crystal  symmetry  case  method  remark  work function [eV]  expt.
AgCuAl  P3m1  (11$\bar{2}$0) surface, 5.6 Å thick  GGA-PBEsol  -  4.19  -
NbSe$_{2}$  P6$_{3}$/mmc  freestanding sheet, 4 ML  PBE+D3(BJ)  -  5.56  NbSe2 (P63/mmc): work function = 5.9 eV
ordered Sr$_{0.5}$Ca$_{0.5}$  P4/mmm  (110) surface, 17.3 Å thick  r²SCAN+D4  -  2.60  -
Al2NP  R-3m  (10-10) surface, 5.4 Å film  GGA-PBEsol  -  4.69  -
PbSi3C3Sn  R3m  sheet, 1 layer  r²SCAN+rVV10  doubtful  4.80  -
WMo$_{2}$  Fmmm  (001) surface, 6.7 Å thick  GGA-PBEsol  -  4.77  -
1T-PtSe$_{2}$  P$\bar{3}$m1  freestanding sheet, 5 ML  LDA  -  5.00  -
NbAs  I4$_{1}$md  (100) surface, 5.2 Å thick  SCAN  -  4.49  -
ZrSnS$_{2}$Se$_{2}$  Pm  freestanding sheet, 3 ML  PBE+D3(BJ)  doubtful  6.00  -
Pt2Mo-type VNi2  Immm  (110) surface, 10.2 Å film  optB86b-vdW  -  5.06  -
ordered Na$_{0.5}$Li$_{0.5}$O$_{2}$  P2/m  (110) surface, 10.2 Å thick  PBE+D3(BJ)  -  4.78  -
FeAl  Pm-3m  (110) surface, 10.2 Å film  GGA-PBEsol  -  4.46  -
BiCuSeO  P4/nmm  (100) surface, 5.8 Å thick  HSE06  doubtful: the step to a band edge, which was taken from another method's bands, may not hold here  4.14  -
LiGe  I4$_{1}$/a  (110) surface, 7.0 Å thick  GGA-PBEsol  -  3.47  -
rock-salt ZrN  Fm-3m  (001) surface, 11.4 Å film  GGA-PBE  doubtful: the k-mesh, or the interpolation on it, may be too coarse  2.29  ZrN (Fm-3m): work function = 3.9 eV
HfZrSe$_{2}$Te$_{2}$  P2/m  freestanding sheet, 1L  LDA+SOC  -  5.20  -